Simulation summary

- BaVMnP2 (space group I-4m2): rVV10 (remark: doubtful) bulk modulus 60 GPa
- Pd4Ni4Si3Ge (space group I4mm): DFT (r2SCAN) elastic constant C33 343.9 GPa, elastic constant C44 77.39 GPa, Poisson's ratio (Hill average) 0.333, longitudinal speed of sound in a polycrystal 5.738 km/s, transverse speed of sound in a polycrystal 2.873 km/s, elastic Debye temperature 410.1 K
- SiO2 (silicon dioxide) (space group P2_1), +1.5% shear strain between [100] and [010]: DFT (LDA) hole mass (harmonic mean over directions) 2.241 m_e, energy relative to the unstrained cell 0.214 meV/atom, shear stress 0.357 GPa
- Cs2UCl6 (dicesium uranium hexachloride) (space group P-3m1): DFT (r2SCAN) magnetic moment 0.22 μB per atom
- P2O5 (phosphorus(V) oxide) (space group C2/c): DFT (r2SCAN) volume 10.3 Å³ per atom; vs lab value: P2O5 (Pnma): volume 11.69 Å³/atom (diffraction)
- RbKNaAs (space group P6_3mc): DFT (PBEsol) volume 33.5 Å³ per atom
- Y2HfIr3 (space group P4/mmm): LAK volume 19.7 Å³ per atom
- Ce3Co2Zn2 (space group C2/m), at 6 GPa: DFT (r2SCAN) volume 18.2 Å³ per atom
- Sc3Mn2PtGe3 (space group Amm2), spins alternating (010) planes: vdW-DF2 magnetic moment 0.00 μB per atom
- Ba3SrZn3Br14 (space group P31m): DFT (r2SCAN) volume 30.5 Å³ per atom
- K2SiAsP (space group Ima2), -2.4% uniaxial strain along [001], other dimensions held: DFT (PBEsol) calculated band gap 1.08 eV
- AlW4Mo5 (space group P4/mmm): hybrid DFT (HSE06) density of states within about 0.2 eV of the Fermi level 0.474 states/eV per atom
- La4GeP2Se (space group P2/m): DFT (PBEsol) volume 27.5 Å³ per atom
- MnRu2Li (space group R-3m), at 3 GPa: DFT (r2SCAN) density of states within about 0.4 eV of the Fermi level 0.933 states/eV per atom, largest spin moment on one atom 2.283 μB
- β-MoB (space group Cmcm), +1.6% uniaxial strain along [010]: r²SCAN+D3(BJ)-ATM (remark: doubtful: the k-mesh, or the interpolation on it, may be too coarse) density of states within about 0.2 eV of the Fermi level 0.442 states/eV per atom, mean Fermi velocity 5.967 10⁵ m/s
- MgZnGa2Al2O8 (space group Imm2): PBEsol+U electron effective mass 0.31 electron masses
- Hf4Mn2Fe3Co3 (space group P-1): DFT (r2SCAN) density of states within about 0.4 eV of the Fermi level 0.676 states/eV per atom, spin polarisation near the Fermi level -19.41 %, largest spin moment on one atom 2.598 μB
- C3H10Cl2N2O4 (space group P-1): HSE06+D3(BJ) electron effective mass 1.63 electron masses
- Au3VO4 (space group I-42m): DFT (r2SCAN) formation energy -0.70 eV per atom
- MnFe3Ni12 (space group P4/mmm), on the lattice of MnPd3Ni12: PET-OMat-S (machine-learned potential) elastic constant C44 103.7 GPa, Poisson's ratio (Hill average) 0.271, longitudinal speed of sound in a polycrystal 5.428 km/s, transverse speed of sound in a polycrystal 3.044 km/s, elastic Debye temperature 442.9 K
- LuC2 (lutetium dicarbide) (space group C2/m): DFT (PBEsol) elastic Debye temperature 384.2 K
- AgInSeTe (space group R3m), +2.4% biaxial strain in the (0001) plane: DFT (r2SCAN) density of states within about 0.2 eV of the Fermi level 0.252 states/eV per atom, energy relative to the unstrained cell 8.821 meV/atom, mean in-plane stress, positive in tension 1.906 GPa
- Ba2RuFeO6 (space group Fm-3m): TASK density of states within about 0.2 eV of the Fermi level 0.856 states/eV per atom, spin polarisation near the Fermi level 23.33 %, largest spin moment on one atom 4.110 μB
- Nd2NiO4 (space group I4/mmm): DFT (r2SCAN) magnetic moment 0.87 μB per atom